DFT results

r²SCAN predicts that Pb substituting for Sb (4-fold site) in LaPd2Sb2 (P4/nmm) (25% Pb) has a unit cell dimension a of 4.590 Å, a c lattice constant of 11.04 Å, an average distance from the dopant site to its 4 nearest neighbors of 2.756 Å and a per-atom volume change ΔV/V0 of 1.160 %.

LDA gives ordered GeS₀.₂Te₀.₈ (Cm, no. 8) a unit cell dimension a of 7.204 Å, a lattice constant b of 4.058 Å, a c lattice constant of 16.57 Å, a D_calc of 6.263 g/cm^3, an average nearest-neighbor distance of 2.703 Å and a lattice angle β of the conventional cell of 97.50 deg.

r²SCAN gives sillimanite (Al₂SiO₅) a unit cell dimension a of 7.670 Å, a lattice constant b of 5.768 Å and a c lattice constant of 7.497 Å. Measurements on it find a = 7.49 Å (sillimanite, approximate, on the paper's own axes).

PBEsol gives F substituting for O (site 3 of 8) in Hf2TiVO8 (Pm) (1 in 16) a unit cell dimension a of 6.291 Å, a lattice constant b of 3.910 Å, a c lattice constant of 9.000 Å, an avg. dopant–NN distance of 1.952 Å and a per-atom volume change ΔV/V0 of 0.840 %.

r²SCAN predicts that Cl at the O position in ordered Cd₀.₅Zn₀.₅O (R3̄m, no. 166) (7.14% Cl-doped) has a unit cell dimension a of 3.231 Å, a c lattice constant of 15.92 Å, an average distance from the dopant site to its 6 nearest neighbors of 2.572 Å and a per-atom volume change ΔV/V0 of 6.058 %.

PBE predicts that SnIn (C2/m, no. 12) has a unit cell dimension a of 6.702 Å, a lattice constant b of 5.632 Å, a c lattice constant of 6.502 Å, a D_calc of 6.946 g/cm^3, an average nearest-neighbor distance of 3.033 Å and a lattice angle β of the conventional cell of 114.5 deg.

PBEsol gives Cl substituting for O (site 2 of 2) in SrTiO3 (P4/mmm) (under +1.5% of biaxial strain in the (001) plane, 1 in 18) a unit cell dimension a of 3.954 Å, a c lattice constant of 4.019 Å, an average distance from the dopant site to its 2 nearest neighbors of 2.350 Å and a per-atom volume change ΔV/V0 of 4.250 %.

PBE predicts that Ni substituting for Pd in PtPdSi (I-4m2) (1 in 8) has a unit cell dimension a of 4.044 Å, a c lattice constant of 5.694 Å, an average distance from the dopant site to its 4 nearest neighbors of 2.420 Å and a per-atom volume change ΔV/V0 of -1.113 %.

r²SCAN gives SnMg₄SiO₈ (F4̄3m, no. 216) a unit cell dimension a of 8.339 Å.

r²SCAN predicts that P at the Ge position in GeSi₄C (P3m1, no. 156) (on 1 of 4 sublattice sites) has a unit cell dimension a of 3.673 Å, a c lattice constant of 8.893 Å, an average distance from the dopant site to its 4 nearest neighbors of 2.052 Å and a per-atom volume change ΔV/V0 of -0.432 %.

PBEsol gives In at the Si position (site 5 of 5) in W₃GeSi₅ (Cm, no. 8) (on 1 of 15 sublattice sites) a unit cell dimension a of 8.608 Å, a lattice constant b of 3.237 Å, a c lattice constant of 9.729 Å, an average distance from the dopant site to its 10 nearest neighbors of 2.716 Å and a per-atom volume change ΔV/V0 of 2.325 %.

PBE+D3(BJ) gives ordered PtSe₁.₂₅Te₀.₇₅ (P3m1, no. 156) a unit cell dimension a of 3.885 Å and a c lattice constant of 19.54 Å.

PBEsol gives Bi substituting for Ge (site 3 of 5) in Ge5Si9 (R3m) (20% Bi) a unit cell dimension a of 3.923 Å, a c lattice constant of 69.75 Å, an average distance from the dopant site to its 4 nearest neighbors of 2.732 Å and a per-atom volume change ΔV/V0 of 5.929 %.

PBE gives NbB₂ (Cmmm, no. 65) a unit cell dimension a of 3.109 Å, a lattice constant b of 5.382 Å, a c lattice constant of 3.324 Å, a D_calc of 6.838 g/cm^3, an average nearest-neighbor distance of 2.011 Å and a mean nearest-neighbour (NN) distance of niobium for a coordination number of 12 of 2.446 Å. Experimentally, NbB2 (hexagonal, P6/mmm) has a density of 6.98 g/cm³.

PBE gives AlBa₂As (Amm2, no. 38) a unit cell dimension a of 4.341 Å, a lattice constant b of 5.097 Å, a c lattice constant of 12.38 Å, a D_calc of 4.564 g/cm^3, an average nearest-neighbor distance of 3.082 Å and a minimum nearest-neighbour distance of 2.680 Å.

r²SCAN predicts that a substitutional In atom (site 1 of 2) in 4H-Ge (P6₃/mmc, no. 194) (12.5% In-doped) has a unit cell dimension a of 4.024 Å, a c lattice constant of 13.75 Å, an average distance from the dopant site to its 4 nearest neighbors of 2.640 Å and a per-atom volume change ΔV/V0 of 5.710 %.

PBEsol predicts that CdSnSb2 (R3m) has a unit cell dimension a of 4.626 Å and a c lattice constant of 22.23 Å.

PBEsol predicts that B at the C position in B3 TiC (on 1 of 16 sublattice sites) has a unit cell dimension a of 4.703 Å, an average distance from the dopant site to its 4 nearest neighbors of 2.136 Å and a per-atom volume change ΔV/V0 of 0.811 %.

r²SCAN gives P at the Te position in wurtzite CdTe (on 1 of 18 sublattice sites) a unit cell dimension a of 4.599 Å, a c lattice constant of 7.558 Å, an average distance from the dopant site to its 4 nearest neighbors of 2.516 Å and a per-atom volume change ΔV/V0 of -1.927 %.

PBEsol predicts that Lu₂O₃ (P3̄m1, no. 164) has a unit cell dimension a of 3.528 Å, a c lattice constant of 5.645 Å, a D_calc of 10.86 g/cm^3, an average nearest-neighbor distance of 2.192 Å and a minimum nearest-neighbour distance of 2.121 Å. Measurements on Lu2O3 (cubic, Ia-3) find a density of 9.42 g/cm³ (293 K).

PBEsol predicts that rock-salt PbSe (Fm3̄m, no. 225) has a unit cell dimension a of 6.104 Å, a D_calc of 8.359 g/cm^3, an average nearest-neighbor distance of 3.052 Å and a mean nearest-neighbour (NN) distance of selenium for a coordination number of 6 of 3.052 Å. Experimentally, it has a = 6.124 Å and a density of 8.269 g/cm³ (clausthalite, X-ray).

PBE predicts that B1 ZrC has a unit cell dimension a of 4.710 Å, a D_calc of 6.564 g/cm^3, an average nearest-neighbor distance of 2.355 Å and a minimum nearest-neighbour distance of 2.355 Å. Experimentally, ZrC (Fm-3m) has a = 4.68 Å (fcc) and a density of 6.44 g/cm³.

PBEsol predicts that ordered Al₀.₅In₀.₅N (R3m, no. 160) has a unit cell dimension a of 3.301 Å and a c lattice constant of 16.39 Å.

PBE gives P at the C position (site 3 of 6) in TaSi₅C₆ (P3m1, no. 156) (on 1 of 24 sublattice sites) a unit cell dimension a of 3.158 Å, a c lattice constant of 15.85 Å, an average distance from the dopant site to its 4 nearest neighbors of 2.169 Å and a per-atom volume change ΔV/V0 of 2.338 %.